{"formula": "CdHgPBr", "sg": "No. 25", "case": "uniaxial [010] strain of +1%", "xc": "HSE06@PBE", "calculated smallest direct gap [eV]": 1.853}
{"formula": "HfGeO4", "sg": "No. 119", "xc": "r²SCAN", "calculated smallest direct gap [eV]": 3.687}
{"formula": "6H-ZnS", "sg": "P63mc", "xc": "GGA-PBE", "calculated smallest direct gap [eV]": 2.035, "experiment": "band gap = 3.84 eV (6H)"}
{"formula": "K2NiF4-type Ba2SnO4", "case": "ε_biax = -3% in the (110) plane", "xc": "PBE0@PBE", "calculated smallest direct gap [eV]": 5.788}
{"formula": "Ga4PAs3", "sg": "Cm", "xc": "r²SCAN", "calculated smallest direct gap [eV]": 1.240, "experiment": "Ga4PAs3 (alloy, F-43m): band gap = 1.72 eV (film, photoluminescence)"}
{"formula": "AlI3", "case": "two-dimensional crystal", "xc": "r²SCAN", "calculated smallest direct gap [eV]": 2.916}
{"formula": "ZrSi5C6", "sg": "No. 157", "xc": "HSE06@PBE", "calculated smallest direct gap [eV]": 2.345}
{"formula": "KLuHf2Se6", "sg": "No. 38", "xc": "HSE06@PBE", "calculated smallest direct gap [eV]": 1.697}